Computed values

[GGA-PBEsol] Sc3SnGe (scandium tin germanide) (space group Pm-3m, cubic): ρ = 4.444 g/cm3, average nearest-neighbour interatomic distance = 2.684 Å, a-axis lattice constant = 4.958 Å, average distance from the Ge site to its 6 nearest neighbors = 2.479 Å
[LDA] Sc2InGaB2N6 (space group C2, monoclinic): CBM effective mass = 0.95 m0
[PW91] Ta2Nb3N5 (tantalum niobium nitride) (space group P-6m2, hexagonal), -2.25% biaxial (0001) strain at constant perpendicular cell length (remark: doubtful): electronic DOS in a window of about ±0.2 eV centered on the Fermi energy = 0.073 states/eV per atom
[rev-vdW-DF2] ScB5P6 (space group Amm2, orthorhombic): ρ = 2.428 g/cm3, average nearest-neighbour interatomic distance = 1.908 Å, a-axis lattice constant = 6.472 Å, lattice parameter b = 3.265 Å, c lattice constant = 18.44 Å, average distance from the Sc site to its 3 nearest neighbors = 2.334 Å
[GGA-PBE] O3-type NaCrS2: V/N = 18.1 A^3/atom [experiment: volume = 17.67 Å³/atom (4 K, diffraction)]
[GGA-PBEsol] WMoC2 (space group P63/mmc), +1.5% biaxial strain in the (0001) plane, other dimensions held: average nearest-neighbour interatomic distance = 2.205 Å, shortest W–X distance (X in the first shell) = 2.224 Å, longest W–neighbour distance in the first coordination sphere = 2.224 Å
[GGA-PBE] CdSiO3 (space group R-3c, rhombohedral): V/N = 9.5 A^3/atom [experiment: CdSiO3 (P21/c): volume = 12.62 Å³/atom (293 K, diffraction)]
[PET-OMAD-S+D3(BJ) (machine-learned potential)] InGaS2 (indium gallium sulfide), 2D sheet (remark: without LO-TO splitting): highest phonon wavenumber at q = 0 (without LO–TO splitting) = 329 cm⁻¹
[GGA-PBE] Ti2SeS (space group P-6m2): V/N = 16.0 A^3/atom
[r²SCAN+rVV10] PbZrO2Br2 (space group P4mm, tetragonal) (remark: doubtful): hole effective mass (harmonic mean over directions) = 1.003 m0
[r²SCAN] Ca3GeS (space group Imma, orthorhombic), -4.5% uniaxial deformation along [010], cell otherwise fixed: strain energy = 11.80 meV per atom, σ_uniaxial (tensile > 0) = -3.162 GPa
[LDA] Ba2TiSnO6 (barium titanium tin oxide) (space group P4/mmm, tetragonal), uniaxial [001] strain of +2%: calculated min. direct gap = 2.737 eV
[LAK] Ba2YNbO6 (space group Fm-3m), +2% biaxial strain in the (111) plane (remark: doubtful: the result may have an error that comes from the set-up or the analysis): CBM effective mass = 0.77 m0
[GGA-PBE] Fe3CoPt4Ni4 (space group Pmm2), +2% uniaxial strain along [100], other dimensions held: magnetic moment = 1.26 μ_B/atom
[WC] delta-TiH2: electronic DOS in a window of about ±0.2 eV centered on the Fermi energy = 0.583 states/eV per atom, mean Fermi speed = 1.904 10⁵ m/s, direction-averaged ωp = 2.865 eV, ρ × λ (directional average) = 10.91 10⁻¹⁶ Ω m²
[GGA-PBEsol] Li2TaNbO6 (lithium tantalum niobium oxide) (space group R-3, rhombohedral), biaxially strained by -0.8% in the (0001) plane: CBM effective mass = 0.62 m0